First-principles data

| Formula | Space group | Case | Theory | Result | expt. |
|---|---|---|---|---|---|
| GaAl₇N₈ | P3m1 | (0001) in-plane biaxial strain of -2.25%, no out-of-plane cell relaxation | DFT-PBE | directional harmonic mean hole mass ⟨1/m_h*⟩⁻¹ 0.756 m_0; strain-induced change in total energy 17.94 meV/atom; mean in-plane stress (negative in compression) -12.25 GPa | - |
| AuSbTe₂ | P3m1 | - | PBEsol+D3(BJ) | calculated VBM–CBM gap 0.00 eV | - |
| ScNbO₄ (scandium niobate) | P-4m2 | under 6 GPa pressure | PET-OMat-S (machine-learned potential) | lowest q = 0 optical phonon frequency ν_opt (minus sign if imaginary) -122.2 1/cm | - |
| AuCuSn₂ | P-3m1 | - | DFT-PBEsol | unit-cell parameter a 4.226 Å; lattice constant c 5.249 Å; ρ 10.18 g/cm^3; avg. NN distance r_NN 2.671 Å; shortest center-to-vertex distance in the Sn coordination polyhedron 2.717 Å; distance from Sn to its farthest first-shell neighbor 2.828 Å | a = 4.26, c = 5.269 Å (single crystal, X-ray diffraction) |